First-principles data

Formula	Symmetry	System	observed	Functional	Remark	Result
ZnSnO3	R32, rhombohedral	neutral vacancy on the Zn sublattice (VZn), 40-atom supercell, referenced to the pure elements	-	PBEsol	-	defect formation energy 5.82 eV
Sc2Ge2S5	-	N substituting for S (NS) (next to 6 Ge) in a sheet, dopant: N, 5%	-	WC	-	work function 6.62 eV
geikielite (MgTiO3)	-	-	volume = 10.25 Å³/atom (diffraction)	PBE	-	volume 10.5 Å³ per atom
CdHg3Zn2Te6	P1, triclinic	-	-	PBE+D3	doubtful: it includes the strain energy of another functional's geometry	energy of formation -0.25 eV per atom
cotunnite-type PbF2(010)	-	5.8 Å thick layer	-	r²SCAN	-	electron affinity 1.50 eV
molybdomenite (PbSeO3)	-	(001)-oriented surface, 12.8 Å thick layer	-	PBE	-	surface energy 0.10 J/m²
ordered MoS0.5SeTe0.5	P3m1, trigonal	Sb substituting for Te (SbTe), biaxial ε∥ = +1.5% on (0001), doping level 1/4	-	PBE+D3(BJ)	-	calculated widest gap near the Fermi level 0.209 eV; calculated gap between filled and empty levels 0.000 eV
LiBeAs(001)	P4/nmm, tetragonal	12.1 Å thick layer	-	vdW-DF-C09	-	surface energy 0.55 J/m²